orthorhombic ScTaO4 (Cmc21) by mBJ => calculated Eg (direct) 4.844 eV
trigonal Mo2S3Te (P3m1), +1% uniaxial strain along [11-20] by rVV10 (remark: doubtful: the gap is so narrow that the bands may be crossed or inverted) => calculated Eg (direct) 0.706 eV
monoclinic MoSTe (Cm), +3% uniaxial strain along [001] by PBE0@PBE => calculated Eg (direct) 2.012 eV
tetragonal Hf2ZrTiO8 (I-42m), +1.6% uniaxial strain along [100], other dimensions held by GLLB-SC => calculated Eg (direct) 5.746 eV
rhombohedral BaTiO3, +3% biaxial strain in the (0001) plane, other dimensions held by GW (G0W0 from PBE) => calculated Eg (direct) 5.117 eV [expt.: unstrained BaTiO3 (tetragonal, P4mm): smallest direct gap = 3.13 eV (single crystal, 298 K, from k^2 extrapolation, optical absorption edge)]
rhombohedral SrAl2TiO6 (R32) by RPBE => calculated Eg (direct) 1.931 eV
rhombohedral ScGaAl2O6 (R3), +4.5% biaxial strain in the (0001) plane by r2SCAN => calculated Eg (direct) 3.875 eV
M'-YTaO4, -0.8% biaxial strain in the (001) plane by HSE06@PBE => calculated Eg (direct) 6.331 eV [expt.: unstrained YTaO4 (C2/c): band gap = 5.0 eV (transmittance)]
cubic Al3GaN4 (Pm-3m), +2.25% biaxial strain in the (001) plane, other dimensions held by HSE06@PBE => calculated Eg (direct) 2.764 eV [expt.: Al0.75Ga0.25N (alloy, wurtzite, P63mc): band gap = 5.25 eV (film, 300 K, deep-UV photoluminescence)]
trigonal Mo2Se3Te (P3m1), -1.5% uniaxial strain along [11-20] by LDA => calculated Eg (direct) 1.243 eV [expt.: Mo2Se3Te (alloy, P63/mmc): optical gap = 1.42 eV (1 layer, photoluminescence peak)]
orthorhombic SnGeO4 (Cmmm), +3% biaxial strain in the (001) plane, other dimensions held by HSE03 => calculated Eg (direct) 2.017 eV
orthorhombic Cu3SbP2Cl2 (Fmm2) by PBE (remark: doubtful: the gap is so narrow that the bands may be crossed or inverted) => calculated Eg (direct) 0.334 eV
TiWO5 (I4mm), at 9 GPa by PBE => calculated Eg (direct) 0.902 eV
orthorhombic AlB7N8 (Cmm2), -3% uniaxial strain along [001] by LDA => calculated Eg (direct) 3.949 eV
Ge by rSCAN => calculated Eg (direct) 0.275 eV
monoclinic In2GeSiO7 (Cm), +1.5% shear strain between [100] and [010] by HSE06@PBE => calculated Eg (direct) 4.271 eV
zinc-blende SiC by PBEsol+D3(BJ) => calculated Eg (direct) 4.467 eV [expt.: smallest direct gap = 6.0 eV (cubic, 300 K)]
low quartz (SiO2), -4.5% biaxial strain in the (0001) plane by HSEsol => calculated Eg (direct) 8.013 eV [expt.: unstrained SiO2 (P42/mnm): optical gap = 8.75 eV (single crystal, 290 K, optical absorption threshold)]
CdAgPO4 (Cmcm), -1.5% biaxial strain in the (001) plane, other dimensions held by r2SCAN => calculated Eg (direct) 2.413 eV
HfZrO4 (Cmmm) by rev-vdW-DF2 => calculated Eg (direct) 3.502 eV
trigonal ScCu2GaO4 (P-3m1) by HSE06 => calculated Eg (direct) 3.348 eV
tetragonal KAg2PS4 (I-42m), at 6 GPa by HSE06@PBE => calculated Eg (direct) 2.002 eV
GeSb2S4, sheet by HSE06@PBE => calculated Eg (direct) 0.870 eV
chalcopyrite AgGaSe2 (I-42d) by HSE06@PBE => calculated Eg (direct) 1.273 eV [expt.: band gap = 1.77 eV (optical transmission edge)]